Simulation summary

InGaAlP3 in Cm, pressure: 2 GPa | MACE-MPA-0 (machine-learned potential) | volume: 22.1 Å³ per atom
Pd4Se in P-42_1c, under biaxial strain of +1% in the (001) plane | r2SCAN | density of states within about 0.2 eV of the Fermi level: 0.470 states/eV per atom | energy relative to the unstrained cell: 1.353 meV/atom | mean in-plane stress, positive in tension: 1.410 GPa
TaN in P6_3mc | PET-MAD-S 1.6 (machine-learned potential) | bulk modulus: 270 GPa [experiment: TaN (P-6m2): bulk modulus = 369 GPa (powder, synchrotron XRD in a diamond anvil cell to 41 GPa)]
PtPd3CuAl3 in P4mm, -3.6% (100) biaxial strain, out-of-plane dimension fixed | PBE (remark: doubtful) | energy relative to the unstrained cell: 41.99 meV/atom
La2Ni2In in P4/mbm, +3.38% [100]/[001] shear strain | LDA | calculated band gap: 0.00 eV [experiment: unstrained La2Ni2In (P4/mbm): band gap = 0 eV (a metal, no gap)]
wolframite-type ZnWO4, +1.5% strain along [100], no Poisson relaxation | MACE-MPA-0 (machine-learned potential) | energy relative to the unstrained cell: 1.559 meV/atom | uniaxial stress, positive in tension: 2.818 GPa
ZrN in P6_3/mmc, under biaxial strain of -0.5% in the (11-20) plane | WC (remark: doubtful) | mean Fermi velocity: 4.650 10⁵ m/s
CdSnS2 in P4mm | r2SCAN (remark: doubtful: it includes the strain energy of another functional's geometry) | energy of formation: -0.34 eV per atom